Q: What does HSE06 give for KInSn2S6 in C2/m?
A: The theoretical least direct gap is 2.72 eV.

Q: What does HSE06 give for Al1 Na1 Ni2 O6 in C2/m, monoclinic?
A: The theoretical least direct gap is 2.89 eV.

Task: estimate the HSE06 result for Se1 Sn1 in P3m1, trigonal.
Answer: theoretical least direct gap 1.10 eV
As measured, Se1 Sn1 (orthorhombic layered, Pnma) has a smallest direct gap of 1.06 eV (single crystal, 300 K, spectroscopic ellipsometry).

Task: estimate the HSE06 result for BiScO2Cl2 in P4mm.
Answer: theoretical least direct gap 4.50 eV

Task: estimate the HSE06 result for F1 O2 Sb1 in P2_1/c, monoclinic.
Answer: theoretical least direct gap 3.32 eV

Q: What does r2SCAN give for F6 Rb2 Ti1 in P-3m1, trigonal?
A: The theoretical least direct gap is 5.56 eV.

Task: estimate the HSE06 result for Na1 O5 V2 in Pmmn, orthorhombic.
Answer: theoretical least direct gap 1.18 eV
Experiment gives it an optical gap of 0.9 eV (single crystal, 300 K, ellipsometry).

Q: What does r2SCANh give for In1 Nb1 O6 Sr2 in Fm-3m, cubic?
A: The theoretical least direct gap is 5.09 eV, the density is 5.87 g/cm³ and the energy above competing phases is 37 meV/atom.

Task: estimate the r2SCAN+U result for F12 Li5 Ni2 in C2, monoclinic.
Answer: theoretical least direct gap 1.38 eV

Task: estimate the HSE06+D3 result for alpha-TiNI in Pmmn, orthorhombic.
Answer: theoretical least direct gap 0.48 eV and density 5.31 g/cm³

Task: estimate the HSE06 result for Cr1 Sb1 Sr1 in P4/nmm, tetragonal.
Answer: theoretical least direct gap 0.57 eV and density 5.18 g/cm³

Task: estimate the r2SCAN result for Ba2 O9 Ru2 Sr2 in P321, trigonal.
Answer: theoretical least direct gap 1.35 eV

Task: estimate the r2SCAN+rVV10 result for Ba1 Ca1 Cl4 in C2/c, monoclinic.
Answer: theoretical least direct gap 6.02 eV

Task: estimate the r2SCAN+U result for FeUO4 in Pna21.
Answer: theoretical least direct gap 0.77 eV

Q: What does HSE06+D3 give for Cd1 Cl3 Na1 in R-3m, rhombohedral?
A: The theoretical least direct gap is 4.72 eV, the density is 3.08 g/cm³ and the energy above competing phases is 81 meV/atom.

Q: What does r2SCAN give for brownmillerite Ca2FeAlO5?
A: The theoretical least direct gap is 1.29 eV.

Task: estimate the HSE06 result for Br1 Ir1 Te2 in Pmma, orthorhombic.
Answer: theoretical least direct gap 1.29 eV

Task: estimate the HSE06 result for Al2 Cs2 O7 Sb2 in P-3m1, trigonal.
Answer: theoretical least direct gap 4.87 eV, theoretical band gap with spin-orbit coupling 4.63 eV, density 4.30 g/cm³ and energy above competing phases 56 meV/atom

Task: estimate the r2SCAN+U+rVV10 result for K1 Mn1 O2 in P2_1/m, monoclinic.
Answer: theoretical least direct gap 2.24 eV

Task: estimate the PBE result for Au5 Cs1 Se3 in Pmma, orthorhombic.
Answer: theoretical least direct gap 1.85 eV

Q: What does r2SCAN+rVV10 give for Ag3 Sc1 Se4 Tl2 in P4_2/nnm, tetragonal?
A: The theoretical least direct gap is 1.52 eV.

Task: estimate the HSE06 result for Cs2P2Se6 in Immm.
Answer: theoretical least direct gap 1.83 eV

Q: What does HSE06 give for O4 Pb5 S1 in Pmmn, orthorhombic?
A: The theoretical least direct gap is 2.03 eV.

Q: What does HSE06 give for Br1 Cl1 Rb2 in R-3m, rhombohedral?
A: The theoretical least direct gap is 5.71 eV.

Task: estimate the HSEsol result for Be1 Cl4 Li2 in I-42m, tetragonal.
Answer: theoretical least direct gap 7.38 eV and density 1.73 g/cm³

Q: What does HSE06 give for Cs2ZnSiTe4 in C2?
A: The theoretical least direct gap is 2.52 eV.

Task: estimate the HSE06 result for rhombohedral CsGeCl3 in R3m.
Answer: theoretical least direct gap 2.30 eV

Task: estimate the HSE06 result for C1 Cs1 in Pnma, orthorhombic.
Answer: theoretical least direct gap 4.29 eV

Task: estimate the HSE06 result for B3 I4 S3 Se2 in P2/m, monoclinic.
Answer: theoretical least direct gap 1.25 eV

Q: What does r2SCAN+U give for Cl1 Co1 O3 Sr2 in I4mm, tetragonal?
A: The theoretical least direct gap is 2.11 eV.

Task: estimate the r2SCAN+U result for Mn1 O6 Si1 Sr2 in P2_1/m, monoclinic.
Answer: theoretical least direct gap 2.29 eV

Q: What does HSE06 give for CmBO3 in Pnma, orthorhombic?
A: The theoretical least direct gap is 5.84 eV.